{"compound": "rhombohedral Ag2 Mn1 O2", "space_group": "R-3m, #166", "method": "DFT (r2SCAN)", "volume per atom [Å3/atom]": 13.2}
{"compound": "Na2CuCl2F2", "space_group": "I4/mmm", "method": "r2SCAN+rVV10", "volume per atom [Å3/atom]": 16.1}
{"compound": "cubic Mn2 Ta1 V1", "space_group": "Fm-3m, #225", "method": "DFT (r2SCAN)", "volume per atom [Å3/atom]": 12.9}
{"compound": "Ni9Se6S2", "space_group": "Fm-3m", "method": "DFT (PBE)", "volume per atom [Å3/atom]": 16.6}
{"compound": "monoclinic Al4 Cu3 Hf6", "space_group": "C2/m, #12", "method": "DFT (r2SCAN)", "volume per atom [Å3/atom]": 17.2}
{"compound": "orthorhombic Al1 Cs2 Ga1 H4", "space_group": "Pmma, #51", "method": "DFT (r2SCAN)", "volume per atom [Å3/atom]": 23.2}
{"compound": "tetragonal Mn1 P1 Rh1", "space_group": "P4/nmm, #129", "method": "DFT (r2SCAN)", "volume per atom [Å3/atom]": 14.0}
{"compound": "YPdAs", "space_group": "P-62m", "method": "DFT (PBE)", "volume per atom [Å3/atom]": 19.5}
{"compound": "tetragonal Ir2 La2 Y1", "space_group": "P4/mbm, #127", "method": "DFT (r2SCAN)", "volume per atom [Å3/atom]": 25.2}
{"compound": "cubic Gd1 Mg3", "space_group": "Pm-3m, #221", "experiment": "Gd1 Mg3 (Fm-3m): volume 24.41 Å³/atom (diffraction)", "method": "DFT (PBE)", "volume per atom [Å3/atom]": 25.9}
{"compound": "trigonal Cs1 Pt2 Sc1 Te6", "space_group": "P-31m, #162", "method": "r2SCAN+rVV10", "volume per atom [Å3/atom]": 36.9}
{"compound": "GdNiPb", "space_group": "Pnma", "method": "DFT (r2SCAN)", "volume per atom [Å3/atom]": 21.5}